Calculated properties

PBE+U run on Rb3VO3 (P21/c) finished: cell parameter a = 7.082 angstrom, cell length b = 11.86 angstrom, unit cell dimension c = 7.347 angstrom, lattice angle β of the conventional cell = 99.90 deg
PET-MAD-S 1.6 (machine-learned potential) run on WMoSb2 (P-6m2), -0.8% biaxial strain in the (10-10) plane finished: atomic volume = 19.5 Å^3/atom
DFT-PBE run on tetragonal ordered BaCl0.4Br1.6 (P4/n, No. 85) finished: ΔEf = -2.44 eV/atom
EAM (force field) run on monoclinic AgW3 (P2/m, No. 10), (010)-plane biaxial strain: +2% finished: strain energy = 17.96 meV/atom, mean in-plane stress (negative in compression) = 8.401 GPa
r2SCAN+D3(BJ) run on tetragonal SiS2 (I-42d) finished: atomic volume = 21.6 Å^3/atom; vs experiment: volume 21.34 Å³/atom (diffraction)
DFT-PBE run on monoclinic Nb4SiCN2 (C2/m, No. 12), (001)-plane biaxial strain: +1.5% finished: longest C–X distance (X = first-shell neighbor) = 2.259 angstrom, out-of-plane strain ε⊥ for the (001) orientation = -0.876 %
DFT-PBEsol run on orthorhombic ordered SnHf0.5Ti0.5O3 (Amm2, No. 38) finished: atomic volume = 13.3 Å^3/atom
DFT-PBE run on SiGe (P3m1) finished: lowest optical-branch frequency at the BZ center (negative for an imaginary mode) = 70.48 1/cm
PBE+D3(BJ) run on 3R-MoSe2 (R3m), -1.5% biaxial strain in the (0001) plane finished: calculated direct band gap = 1.650 eV; vs experiment: unstrained MoSe2 (2H, P63/mmc): smallest direct gap 1.69 eV (single crystal, 77 K, A exciton series limit, E perpendicular to c, exciton absorption series)
DFT-PBE run on pyrargyrite Ag3SbS3, P = 2 GPa finished: hole effective mass (harmonic mean over directions) = 0.458 mₑ
RPBE run on orthorhombic AlScYN3 (Pmmm, No. 47) finished: calculated direct band gap = 0.630 eV
DFT (r2SCAN) run on rock-salt TiC (Fm-3m, No. 225) (remark: doubtful; without LO-TO splitting) finished: top zone-centre optical mode = 510 1/cm
DFT-PBE run on monoclinic Sn2Cu3Ni3 (Pm, No. 6) finished: shortest Sn–X distance (X in the first shell) = 2.655 angstrom, longest Sn–X distance (X = first-shell neighbor) = 2.791 angstrom
DFT (LDA) run on rhombohedral ReSSe (R3m, No. 160) finished: atomic volume = 17.7 Å^3/atom
DFT-PBE run on Cd2MnZnTe4 (Cm), +1% uniaxial strain along [100] finished: magnetic moment = 0.62 Bohr magnetons per atom
MACE-MPA-0 (machine-learned potential) run on spinel CdAl2O4 (Fd-3m) finished: lowest optical-branch frequency at the BZ center (negative for an imaginary mode) = 135.4 1/cm